DFT results

monoclinic Cr2Sn2S5 (P2/c, #13) | HSE06+D3 | volume per atom 20.2 A^3/atom
cubic LiMn2Al (Fm-3m, #225) | r2SCAN | magnetic moment 0.00 μB/atom
CoO(OH) (Pnma) | the RPA on the volume (on r²SCAN's orbitals) | V0 (RPA) 7.43 A^3/atom; vs measured: CoO(OH) (P63/mmc): volume = 7.77 Å³/atom (diffraction)
cubic Sn4PoSe3 (Pm-3m, #221), start: HSE06 | G₀W₀@HSE06 with spin-orbit coupling | G0W0 class margin 0.15 eV